LiCaHfNbO6 (F-43m) | DFT (PBEsol) (remark: doubtful) | hole effective mass (harmonic mean over directions): 1.465 m_e
InGaP2 (P3m1) | DFT (PBE) (remark: without LO-TO splitting) | ω_max(Γ): 338 cm⁻¹ [expt.: InGaP2 (alloy, F-43m): highest zone-centre phonon = 372 cm⁻¹ (infrared transmission)]